Simulation summary

hybrid DFT (HSE06) gives SrAlBO4 (space group Cc) a volume of 11.7 A^3/atom.

DFT (r2SCAN) gives Ag2FeGeSe4 (space group Pc) a volume of 24.9 A^3/atom.

r2SCAN+rVV10 gives MgNi4P2 (space group P4_2/mnm) a volume of 11.9 A^3/atom.

r2SCAN+rVV10 predicts that SeO2 (space group Cmce) has a volume of 16.3 A^3/atom. In experiments on SeO2 (P42/mbc), the volume is 14.58 Å³/atom (139 K, diffraction).

DFT-PBE gives Cs2NaGaBi2 (space group Ibam) a volume of 41.3 A^3/atom.

DFT-PBE predicts that ZrNiAl-type GdPdAl has a volume of 20.5 A^3/atom.

DFT-PBE predicts that Ni3O4 (space group Fd-3m) has a volume of 9.7 A^3/atom.

r2SCAN+U predicts that Rb2Ti2O5 (space group C2/c) has a volume of 15.6 A^3/atom.

r2SCAN+U predicts that K4V7O16 (space group Cm) has a volume of 18.4 A^3/atom.

r2SCANh gives Cu8B24S13 (space group P1) a volume of 12.5 A^3/atom.

HSEsol predicts that BaPo (space group Fm-3m) has a volume of 44.7 A^3/atom.

DFT (r2SCAN) gives La2MnAs2Se (space group Pmmn) a volume of 26.9 A^3/atom.